Computed values

NdScSi in I4/mmm was studied in DFT-HSE06, where its computed band gap equals 0.0 eV.
Within GW (G0W0 from LDA), cubic perovskite caesium calcium bromide (+1% strain applied along the [001] axis) is found to have a computed band gap of 6.4 eV.
La₂ZnAl₃ in R3̄m was studied in SCAN+rVV10, where its computed band gap equals 0.0 eV.
Sr₆Ca₂N₄Se in R3m was studied in DFT-HSE06, where its computed band gap equals 0.7 eV.
VZrCN in I4₁md (at the lattice parameters of VNbCN) was studied in DFT-HSE06, where its computed band gap equals 0.0 eV.
Within LC-ωPBE, Zn₃WN₄ in I4̄2m is found to have a computed band gap of 8.4 eV. When Zn3WN4 (Pmn21) is measured, the band gap is 4.0 eV (powder, diffuse reflectance).
Within SCAN, Ga3B2As5 in R3m is found to have a computed band gap of 0.3 eV.
ferruccite (NaBF4) in Cmcm was studied in r²SCAN+D3(BJ)-ATM, where its computed band gap equals 9.2 eV.
niobium stannide in Pm3̄n (at the lattice parameters of Mo₃Sn) was studied in DFT-HSE06, where its computed band gap equals 0.0 eV. Experiment gives unstrained Nb3Sn (A15, Pm-3n) a band gap of 0 eV (a metal, no gap).
Within DFT-PBEsol, Ti₃Mo₂Al in P4/mmm is found to have a computed band gap of 0.0 eV.
Within HSE06+D3(BJ), ZrSnPtS6 in Cm (on the lattice of ZrSnPtSe6) is found to have a computed band gap of 1.8 eV.
LiHClBr in Cm was studied in DFT (LDA), where its computed band gap equals 4.9 eV.
Within DFT-HSE06, In2AlN3 in P-3m1 (+1.6% biaxial strain in the (0001) plane) is found to have a computed band gap of 2.0 eV.
Ca₄NSbTe in Cmcm was studied in DD-r²SCANH, where its computed band gap equals 1.7 eV.
Within DFT-HSE06, Ga₂Al₃PSb₄ in R3m is found to have a computed band gap of 0.6 eV.
Cu₃AsS₄ in P4̄3m (+1.6% biaxial strain parallel to (001)) was studied in DFT-r2SCAN, where its computed band gap equals 0.0 eV. When unstrained Cu3AsS4 (phase not stated) is measured, the band gap is 1.24 eV (298 K).